{"formula": "ordered BaS0.5Te0.5", "sg": "R-3m, rhombohedral", "case": "-1.5% biaxial strain in the (0001) plane", "xc": "HSE06@PBE", "calculated Eg^dir [eV]": 2.585}
{"formula": "monoclinic LaBO3", "case": "-1% uniaxial strain along [001]", "xc": "DFT (PBE)", "lattice parameter a [Å]": 4.199, "lattice constant b [Å]": 5.130, "c-axis length [Å]": 6.364, "density ρ [g cm⁻³]": 5.037, "average nearest-neighbour interatomic distance [Å]": 1.586, "minimum first-shell distance around O [Å]": 1.381, "measured": "LaBO3 (P21/m): a = 6.348, b = 5.084, c = 4.186 Å (diffraction, on the paper's own axes); unstrained LaBO3 (high-temperature monoclinic, P21/m): density = 5.06 g/cm³ (directly measured density)"}
{"formula": "ordered In0.75Ga0.25Se0.75S0.25", "sg": "P3m1, trigonal", "case": "-1.2% biaxial strain in the (0001) plane", "xc": "PBE+D3(BJ)", "calculated Eg^dir [eV]": 0.693}
{"formula": "AlIn3NSb3", "sg": "R3m, rhombohedral", "case": "+1.2% biaxial strain in the (0001) plane", "xc": "DFT (PBEsol)", "lattice strain perpendicular to the (0001) planes [%]": -0.907}
{"formula": "NbIr3", "sg": "Pm-3m, cubic", "case": "at 7.5 GPa", "xc": "DFT (PBE)", "density of states within about 0.2 eV of the Fermi energy [states/eV per atom]": 0.388, "avg. Fermi velocity vF [10⁵ m/s]": 6.138}
{"formula": "CaPbZr2O6", "sg": "Pmm2, orthorhombic", "xc": "HSE06@PBE", "calculated Eg^dir [eV]": 4.761}
{"formula": "Sn4C3Ge", "sg": "P3m1, trigonal", "case": "-1.2% biaxial strain in the (11-20) plane", "xc": "rev-vdW-DF2", "average volume per atom [A^3/atom]": 19}
{"formula": "Cd3ZnSeTe3", "sg": "R3m", "case": "at 0.5 GPa", "xc": "hybrid DFT (HSE06)", "calculated band-gap energy [eV]": 1.3}
{"formula": "defect chalcopyrite HgGa2Te4", "xc": "DFT (LDA)", "enthalpy of formation [eV atom⁻¹]": -0.3}
{"formula": "Pb3SnTi2O9", "sg": "Cm, monoclinic", "xc": "SevenNet-l3i5+D3(BJ) (machine-learned potential)", "enthalpy of formation [eV atom⁻¹]": -2.1}
{"formula": "PbBi2ZrO6", "sg": "R3, rhombohedral", "case": "R3 order with 80% unlike pairs", "xc": "hybrid DFT (HSE06)", "remark": "doubtful: it includes the strain energy of another functional's geometry", "energy difference ΔE with respect to the R3 arrangement having 100% dissimilar-atom pairs [meV/atom]": 6.022}
{"formula": "Ta2Nb3P5", "sg": "C2/m", "case": "on the lattice of Ta2Nb3As5", "xc": "DFT (PBEsol)", "density of states within about 0.2 eV of the Fermi energy [states/eV per atom]": 0.820}
{"formula": "ScYN2", "sg": "P4/mmm, tetragonal", "case": "on the lattice of ScInN2", "xc": "SevenNet-l3i5 (machine-learned potential)", "elastic modulus C44 [GPa]": 116.3}
{"formula": "sphalerite-type CdTe", "case": "-0.8% uniaxial strain along [001]", "xc": "DFT (PBE)", "calculated Eg^dir [eV]": 0.597, "measured": "unstrained CdTe (zincblende, F-43m): band gap = 1.56 eV (300 K)"}
{"formula": "NiSb2", "sg": "Pnnm", "case": "-1.6% biaxial strain in the (010) plane", "xc": "DFT (PBEsol)", "remark": "without LO-TO splitting", "ω_max(Γ) [cm-1]": 251}
{"formula": "ZrSnO4", "sg": "P-4m2, tetragonal", "xc": "MACE-MPA-0 (machine-learned potential)", "average volume per atom [A^3/atom]": 12}
{"formula": "ordered W0.25Mo0.75S2", "sg": "P-6m2, hexagonal", "xc": "optB88-vdW", "electron effective mass m* [mₑ]": 0.61}
{"formula": "Al6PAs5", "sg": "Pm, monoclinic", "case": "-3% biaxial strain in the (001) plane", "xc": "DFT (PBEsol)", "electron effective mass m* [mₑ]": 0.30}
{"formula": "YGaN2", "sg": "P-4m2, tetragonal", "xc": "DFT (LDA)", "calculated band-gap energy [eV]": 0.4}
{"formula": "YGa5Al2O12", "sg": "R3", "xc": "GFN1-xTB (tight binding)", "remark": "without LO-TO splitting", "ω_max(Γ) [cm-1]": 623}
{"formula": "Hf2ZrCN2", "sg": "I4/mmm, tetragonal", "case": "-0.8% biaxial strain in the (001) plane", "xc": "revPBE", "density of states within about 0.2 eV of the Fermi energy [states/eV per atom]": 0.244}
{"formula": "cubic perovskite CsCaBr3", "sg": "Pm-3m, cubic", "case": "at 6 GPa", "xc": "DFT (r2SCAN)", "remark": "doubtful", "calculated Eg^dir [eV]": 5.387}
{"formula": "LiReO4", "sg": "Fd-3m, cubic", "xc": "DFT (PBEsol)", "average volume per atom [A^3/atom]": 14, "measured": "LiReO4 (P-1): volume = 14.47 Å³/atom (diffraction)"}
{"formula": "Cs2TiF6", "sg": "P-3m1", "case": "+2.4% uniaxial strain along [1-100]", "xc": "DFT (PBEsol)", "elastic strain energy [meV/atom]": 0.891, "uniaxial stress (+ tensile, − compressive) [GPa]": 0.762}